NaOsO3 (Pnma); vdW-DF2; shear modulus (isotropic average): 83.2 GPa; polycrystalline elastic modulus E: 209 GPa; isotropic transverse contraction ratio: 0.257; single-crystal elastic constant C11: 251 GPa; single-crystal elastic constant C12: 69.8 GPa; single-crystal elastic constant C13: 124 GPa
ReSi (P213); revTPSS; formation energy from the elements: -0.39 eV/atom [experimental value: formation enthalpy -10.2 kcal/mol (cubic)]
hexagonal Sc3In (P63/mmc); RPBE; cell parameter a: 6.495 Å; unit cell dimension c: 5.282 Å [experimental value: a = 6.421 Å (Ni3Sn type)]
potassium lead chloride (P2_1/c); LDA; cell parameter a: 8.621 Å; cell length b: 7.688 Å; unit cell dimension c: 12.169 Å; ∠(a, c): 89.95 degrees
BaEr2ZnO5 (Pnma); B3LYP; atomic volume: 13.9 Å3/atom [experimental value: volume 13.70 Å³/atom (diffraction)]
cubic perovskite barium metatitanate; rev-vdW-DF2; shear modulus (isotropic average): 114 GPa; polycrystalline elastic modulus E: 280 GPa; isotropic transverse contraction ratio: 0.229; single-crystal elastic constant C11: 305 GPa; single-crystal elastic constant C12: 106 GPa; single-crystal elastic constant C13: 106 GPa [experimental value: Young's modulus 120 GPa (cubic, ceramic, above Tc), C11 214 GPa (cubic), C12 140 GPa (cubic); BaTiO3 (P4mm): Poisson's ratio 0.34 (296 K); BaTiO3 (tetragonal, P4mm): shear modulus 67 GPa (polycrystal, 293 K)]
cuprous azide (I4_1/a); revTPSS; formation energy from the elements: 0.76 eV/atom [experimental value: formation enthalpy 67.23 kcal/mol]
Al (Fm-3m); RPBE; K_0: 76 GPa [experimental value: bulk modulus 75 GPa (adiabatic)]